DFT results

Formula, Symmetry, Case, Theory, Remark, Result, measured
GeBi3SbTe7, No. 156, -, rev-vdW-DF2, -, hole effective mass mh* harmonically averaged over directions 0.070 mₑ, -
rutile VO2, -, -, HSE03, -, largest local magnetic moment (spin contribution) 1.035 μB, -
ordered InSb0.25As0.75, No. 215, -, PBE+D3, -, calculated energy gap 0.00 eV, -
CdCu3O4, No. 8, -, PET-OMat-S (machine-learned potential), -, cell volume per atom 12.7 Å3/atom, -
Ag2CuSn, P-6m2, at 4 GPa, DFT (PBEsol), -, density of states N(E) averaged over approximately EF ± 0.2 eV 0.322 states/eV per atom, -
CoAuCu, No. 156, under 5 GPa pressure, DFT (PBEsol), -, density of states N(E) averaged over approximately EF ± 0.2 eV 0.927 states/eV per atom; largest local magnetic moment (spin contribution) 1.673 μB, -
HfWN, No. 157, +2.4% isotropic strain within the (11-20) plane, DFT (r2SCAN), -, density of states N(E) averaged over approximately EF ± 0.2 eV 0.278 states/eV per atom; mean in-plane stress (negative in compression) 11.50 GPa, -
ordered ReS0.5Se1.5, -, 2D sheet, RPBE, doubtful, work function Φ 3.98 eV, -
HfSiO4, No. 3, [010] axis strained uniaxially by -1.5%, DFT (PBEsol), -, me* 0.61 mₑ, -
L10 NiFe, -, under 20 GPa pressure, PW91, -, density of states N(E) averaged over approximately EF ± 0.2 eV 0.579 states/eV per atom; avg. Fermi velocity vF 4.975 10⁵ m/s; spin polarisation near the Fermi level -33.55 %; largest local magnetic moment (spin contribution) 2.585 μB, "Fe0.5Ni0.5 (alloy, Fm-3m) at ambient pressure: ordered moment = 2.54 μB (single crystal, for Fe, 300 K, disordered, neutron scattering)"
ordered In0.75Ga0.25Te, No. 156, -, PBE0@PBE, -, calculated energy gap 1.25 eV, -
CsCl-type RbCl, -, "uniaxially strained by +3.6% along [110], zero transverse strain", DFT (PBEsol), without LO-TO splitting, maximum zone-center phonon frequency (no LO-TO splitting) 101 cm-1, "RbCl (Fm-3m): highest zone-centre phonon = 118 cm⁻¹ (film, far-infrared transmission)"
double perovskite Cs2NaLaCl6, -, -, DFT (PBE), -, lattice parameter along the a axis 11.15 Å; crystallographic density Dx 3.068 g/cc; avg. NN distance rNN 3.012 Å, "a = 10.992 Å (elpasolite (cubic K2NaAlF6 type), powder X-ray diffraction); Cs2NaLaCl6 (elpasolite, Fm-3m): density = 3.26 g/cm³ (single crystal, Ce-doped)"
PtPdAuCd, P2/m, -1.5% biaxial strain in the (001) plane, DFT (PBEsol), -, cell volume per atom 15.9 Å3/atom, -
TiFePt3Ni3, No. 115, -, DFT (PBE), -, density of states N(E) averaged over approximately EF ± 0.2 eV 0.530 states/eV per atom; spin polarisation near the Fermi level -67.06 %; largest local magnetic moment (spin contribution) 3.232 μB, -
Rb2Te, No. 225, lattice parameters set to Rb2Se values, DFT (r2SCAN), without LO-TO splitting, maximum zone-center phonon frequency (no LO-TO splitting) 115 cm-1, -
GeSiN2O, No. 8, -2.25% isotropic strain within the (100) plane, DFT (PBEsol), -, frequency of the lowest Γ-point optical mode (negative values denote imaginary frequencies) 210.1 cm-1; mean high-frequency relative permittivity 3.759; long-wavelength index of refraction (isotropic average) 1.939, -
orthorhombic perovskite BaPbO3, -, [100] axis strained uniaxially by -1%, DFT (r2SCAN), -, strain energy 0.950 meV atom⁻¹; axial stress under uniaxial loading (tensile positive) -1.685 GPa, -
Zn3InAlO6, R3m, -2% biaxial strain in the (0001) plane, PET-OMAD-S (machine-learned potential), -, cell volume per atom 11.2 Å3/atom, -
MgCdSn2O4, No. 156, -, PET-OMat-S (machine-learned potential), without LO-TO splitting, maximum zone-center phonon frequency (no LO-TO splitting) 543 cm-1, -
wurtzite InN, -, -, PBE+D3(BJ), -, Hill-averaged shear modulus GH 52.16 GPa; Hill-averaged Young's modulus 137.8 GPa; C11 204.8 GPa; C12 100.5 GPa; C13 82.17 GPa; C33 212.8 GPa, "C12 = 104 GPa (wurtzite, 300 K); InN (P63mc): C11 = 225 GPa (film, grazing-incidence inelastic x-ray scattering), C13 = 108 GPa (film, grazing-incidence inelastic x-ray scattering), C33 = 265 GPa (film, grazing-incidence inelastic x-ray scattering)"
BiNbAs2I2, No. 44, -, DFT (PBEsol), "doubtful: the average over energy may be far from the value at the Fermi level itself, and can even change the other way", density of states N(E) averaged over approximately EF ± 0.4 eV 0.316 states/eV per atom, -
W2MoTe2SSe3, -, "2D sheet, +0.75% equibiaxial in-plane strain", HSE06@PBE, doubtful, E_vac − E_VBM 5.11 eV, -
In2GaAlO6, R3, -1.5% uniaxial strain along [1-100], DFT (PBEsol), -, calculated energy gap 2.14 eV, -
Ca2ScVO6, I4/m, -, DFT-LDA, doubtful, hole effective mass mh* harmonically averaged over directions 0.691 mₑ, -
Zr2Nb2WRe, C2/m, -, DFT (r2SCAN), -, cell volume per atom 19.0 Å3/atom, -
1T-SnSe2, -, under 8 GPa pressure, r²SCAN+rVV10, -, frequency of the lowest Γ-point optical mode (negative values denote imaginary frequencies) 152.6 cm-1, -
VNbSe4, No. 65, -, DFT (PBE), -, formation energy from the elements -0.60 eV per atom, -
TaW2Mo2C5, No. 187, -, DFT (PBE), doubtful: it includes the strain energy of another functional's geometry, relative energy vs. the P3m1 ordering with 7% heteroatomic pairs 0.106 meV atom⁻¹, -
NbMoSe4, -, "2D sheet, +2.25% equibiaxial in-plane strain", revPBE, -, density of states N(E) averaged over approximately EF ± 0.2 eV 0.567 states/eV per atom, -
Mg2ScNbO6, No. 25, -, SevenNet-0 (machine-learned potential), -, frequency of the lowest Γ-point optical mode (negative values denote imaginary frequencies) -207.4 cm-1, -
V2Fe3CoGa2, No. 160, -, DFT (PBEsol), -, calculated energy gap 0.00 eV, -